Simulation summary

We ran PBEsol on NaY3Bi2Te2 in R-3m and found that its volume per atom is 30.5 Å3/atom.
We ran r2SCAN on CuAlP4 in P41 and found that its volume per atom is 18.9 Å3/atom.
When Au3 Si1 Tl1 in P4/nmm is calculated with r2SCAN, the volume per atom is 21.5 Å3/atom.
We ran HSE06 on rock-salt scandium arsenide in Fm-3m and found that its volume per atom is 20.4 Å3/atom. In the lab, ScAs (Fm-3m) shows a volume of 20.39 Å³/atom (diffraction).
When HfMo8Ga in P-1 (no spin) is calculated with r2SCAN, the volume per atom is 16.0 Å3/atom.
When Cs2 I1 O6 Y1 in Fm-3m is calculated with HSE06, the volume per atom is 15.3 Å3/atom.
We ran r2SCAN on Y2BiO2 in I4/mmm and found that its volume per atom is 20.2 Å3/atom.
We ran rev-vdW-DF2 on As2 S6 Sn1 Tl2 in P-3 and found that its volume per atom is 25.7 Å3/atom. When it is measured, the volume is 25.17 Å³/atom (diffraction).
When Nb1 Pd1 in P4/mmm is calculated with r2SCAN, the volume per atom is 16.1 Å3/atom.
We ran r2SCAN on TiCoRhBe in F-43m and found that its volume per atom is 11.8 Å3/atom.
When BaNiHfSe3 in Cmcm is calculated with r²SCAN+rVV10, the volume per atom is 22.6 Å3/atom.
When Na1 P1 Sn1 in R3m is calculated with r²SCAN+rVV10, the volume per atom is 25.6 Å3/atom.
We ran r2SCAN on spinel-type beryllium phosphorus nitride and found that its volume per atom is 7.6 Å3/atom.
We ran r²SCAN+rVV10 on O8 Sc1 Se2 V1 in P2_1/c and found that its volume per atom is 13.1 Å3/atom. Experimentally, it has a volume of 13.42 Å³/atom (298 K, diffraction).
When Bi2ZnO3Cl2 in Pnma is calculated with r²SCAN+D4, the volume per atom is 19.4 Å3/atom.
We ran r²SCAN+rVV10 on K2 Ni1 Sb2 in Cmcm and found that its volume per atom is 30.4 Å3/atom.
We ran PBEsol on Ca3 O12 Sr1 Zr4 in P4_2mc and found that its volume per atom is 13.1 Å3/atom.
We ran r2SCAN on As2 Cd2 Sr1 in P-3m1 and found that its volume per atom is 25.9 Å3/atom.
When In1 Se3 Si1 in R-3 is calculated with r²SCAN+rVV10, the volume per atom is 25.0 Å3/atom.
When RhPSe in P213 is calculated with r2SCAN, the volume per atom is 16.5 Å3/atom.
We ran r2SCAN on ScMoB2 in Pnma and found that its volume per atom is 12.0 Å3/atom.
We ran r2SCAN on cubic K2Sn2O3 and found that its volume per atom is 20.9 Å3/atom. Experimentally, K2Sn2O3 (R-3m) has a volume of 21.28 Å³/atom (diffraction).
When RbNbS3 in P63mc is calculated with r²SCAN+rVV10, the volume per atom is 25.9 Å3/atom.
When P2 Sn2 Sr1 in P-3m1 is calculated with HSE06, the volume per atom is 27.7 Å3/atom.
We ran r2SCAN on CaSO4 in P6222 and found that its volume per atom is 14.8 Å3/atom. Experimentally, CaSO4 (P6222) has a volume of 14.72 Å³/atom (diffraction).
When Zn(OH)2 (zinc(II) hydroxide) in P2_1 is calculated with rev-vdW-DF2, the volume per atom is 8.6 Å3/atom. Experiment gives Zn(OH)2 (P212121) a volume of 10.65 Å³/atom (5 K, diffraction).
When Al1 Cs2 F6 Tl1 in Fm-3m is calculated with r2SCAN, the volume per atom is 18.5 Å3/atom.
We ran PBEsol on Sc2 Tc3 Ti1 in P-3m1 and found that its volume per atom is 15.7 Å3/atom.
When ZrNI (zirconium nitride iodide) in C2/c is calculated with r²SCAN+D4, the volume per atom is 25.2 Å3/atom.
When Ba2 Cl1 Ge2 Rb1 in Cmmm is calculated with r2SCAN, the volume per atom is 35.3 Å3/atom.
We ran r2SCAN on Li1 Pb1 Sr1 in P-6m2 and found that its volume per atom is 29.4 Å3/atom.
We ran r²SCAN+rVV10 on AgPO3 (silver metaphosphate) in P2_1/c (spin-paired calculation) and found that its volume per atom is 14.0 Å3/atom. In experiments on AgPO3 (P21/c), the volume is 13.11 Å³/atom (diffraction).